Simulation summary

We ran DFT (PBEsol) on Cd$_2$KMg$_2$P$_3$ in R$\bar{3}$m and found that its harmonic mean of the directional hole effective masses is 0.149 m_e, its Voigt–Reuss–Hill shear modulus is 28.39 GPa, its E$_{Hill}$ is 69.99 GPa, its C$_{11}$ is 105.2 GPa and its C$_{12}$ is 39.17 GPa.
When Ag$_2$GaLuS$_4$ in I$\bar{4}$ is calculated with MS-B86bl, the harmonic mean of the directional hole effective masses is 2.161 m_e.
We ran DFT (PBEsol) on BrCaNSr in P$\bar{3}$m1 (remark: doubtful) and found that its harmonic mean of the directional hole effective masses is 3.926 m_e.
When ordered Ga$_2$SeTe$_{1.5}$S$_{0.5}$ in P1 is calculated with BEEF-vdW, the harmonic mean of the directional hole effective masses is 0.869 m_e and the mixing energy relative to Ga$_2$SeTe$_2$ and Ga$_2$SeS$_2$ in the Imm2 structure is 17.01 meV per atom.
We ran DFT (PBEsol) on ordered MgS$_{0.25}$Te$_{0.75}$ in Pmn2$_1$ and found that its harmonic mean of the directional hole effective masses is 0.808 m_e, its Voigt–Reuss–Hill shear modulus is 12.37 GPa, its E$_{Hill}$ is 33.69 GPa, its ν$_{VRH}$ is 0.362, its polycrystalline longitudinal sound velocity is 4.034 km s⁻¹ and its polycrystalline transverse sound velocity is 1.877 km s⁻¹.
We ran DFT-LDA on copper aluminum dioxide (CuAlO$_2$) in Pna2$_1$ (remark: doubtful: the gap is so narrow that the bands may be inverted) and found that its harmonic mean of the directional hole effective masses is 6.226 m_e. Measurements on CuAlO2 (delafossite 3R, R-3m) find a hole mass of 0.6 m_e (single crystal, in the basal plane, 300 K, ARPES).
We ran revTPSS on Cd2BeSeTe2 in Imm2 and found that its harmonic mean of the directional hole effective masses is 0.227 m_e.
When S$_2$SnZn in C2 is calculated with r2SCAN meta-GGA, the harmonic mean of the directional hole effective masses is 0.592 m_e.
We ran r2SCAN meta-GGA on AgCl$_3$Mg in R$\bar{3}$ (remark: doubtful) and found that its harmonic mean of the directional hole effective masses is 2.367 m_e.
When HNSr in I4mm is calculated with WC, the harmonic mean of the directional hole effective masses is 0.789 m_e.
When Cd3Hg2S4Te in Imm2 is calculated with r2SCAN+D4 (remark: doubtful), the harmonic mean of the directional hole effective masses is 0.164 m_e.
When Cd$_4$CsP$_3$ in P4/mmm is calculated with TASK, the harmonic mean of the directional hole effective masses is 0.392 m_e.
When BaRaTe$_6$ in P$\bar{4}$ is calculated with DFT (PBEsol) (remark: doubtful), the harmonic mean of the directional hole effective masses is 0.496 m_e.
We ran r2SCAN meta-GGA on RbSbSn in R3m and found that its harmonic mean of the directional hole effective masses is 0.281 m_e.
We ran MS1 on F$_5$Fr$_2$NbO in I4mm (remark: doubtful) and found that its harmonic mean of the directional hole effective masses is 3.449 m_e.
We ran r2SCAN meta-GGA on F$_6$SnSr in R$\bar{3}$m (remark: doubtful) and found that its harmonic mean of the directional hole effective masses is 2.720 m_e.